Simulation summary

orthorhombic CsYCdSe₃ in Cmcm, no. 63 was studied in hybrid DFT (HSE06), where its volume equals 32.4 Å³/atom. In experiments on CsYCdSe3 (Cmcm), the volume is 30.91 Å³/atom (153 K, diffraction).

Within r²SCAN+rVV10, rhombohedral Sc₆ReO₁₂ in R3̄, no. 148 is found to have a volume of 11.2 Å³/atom.

trigonal V₆C₅ was studied in DFT-PBEsol, where its volume equals 9.5 Å³/atom. In experiments on it, the volume is 9.79 Å³/atom (diffraction).

orthorhombic La₂Ga₂Si in Cmcm, no. 63 was studied in r²SCAN+rVV10, where its volume equals 24.4 Å³/atom.

Within DFT (r2SCAN), thortveitite-type Mg2As2O7 in C2/m is found to have a volume of 11.8 Å³/atom. Experimentally, it has a volume of 11.77 Å³/atom (diffraction).

Within DFT (r2SCAN), rhombohedral ScTaN₂ in R3̄m, no. 166 (no spin) is found to have a volume of 10.8 Å³/atom.

rhombohedral ordered Cu₃NbTe₃.₇₅S₀.₂₅ in R3m, no. 160 was studied in HSEsol, where its volume equals 25.5 Å³/atom.

Within r²SCAN+rVV10, In2GeSe4 in I222 is found to have a volume of 29.0 Å³/atom.

monoclinic Cd₅ZnO₆ in C2/m, no. 12 was studied in r²SCANh, where its volume equals 12.4 Å³/atom.

Within DFT (r2SCAN), orthorhombic CaRhBi in Pnma, no. 62 (no spin) is found to have a volume of 23.1 Å³/atom.

Within r²SCAN+rVV10, KCdAs in P4/nmm is found to have a volume of 26.9 Å³/atom.

rhombohedral ScIn₂S₄ in R3̄m, no. 166 was studied in rev-vdW-DF2, where its volume equals 24.2 Å³/atom.

Si2BSb in I-42d was studied in DFT (r2SCAN), where its volume equals 18.5 Å³/atom.

triclinic AgCdF₆ in P1̄, no. 2 was studied in r²SCAN+rVV10, where its volume equals 13.5 Å³/atom.

C6H5N3 in Pna21 was studied in DFT (r2SCAN), where its volume equals 10.7 Å³/atom.

Within hybrid DFT (HSE06), Ag8GaAl7O16 in P-3m1 is found to have a volume of 11.2 Å³/atom.

Within r²SCAN+rVV10, KInSe2 in I-42d is found to have a volume of 31.5 Å³/atom. When KInSe2 (C2/c) is measured, the volume is 31.17 Å³/atom (diffraction).

BeCdSn2P4 in I-4 was studied in hybrid DFT (HSE06), where its volume equals 22.4 Å³/atom.

Within r²SCAN+rVV10, rhombohedral ScAl(BO₃)₂ in R3̄, no. 148 is found to have a volume of 8.8 Å³/atom.

Within HSEsol, orthorhombic CdSiN₂ in Pna2₁, no. 33 is found to have a volume of 11.6 Å³/atom.

rhombohedral Li₈As₂Se in R3̄m, no. 166 was studied in r²SCAN+rVV10, where its volume equals 16.4 Å³/atom.

tetragonal CaAu₄Cd₂ in I4/mmm, no. 139 was studied in DFT (r2SCAN), where its volume equals 20.3 Å³/atom.

Within DFT (r2SCAN), orthorhombic Zr₃CuN in Cmcm, no. 63 is found to have a volume of 16.6 Å³/atom.

tetragonal Hf₃Sn₂ in P4/mbm, no. 127 was studied in DFT (r2SCAN), where its volume equals 22.0 Å³/atom.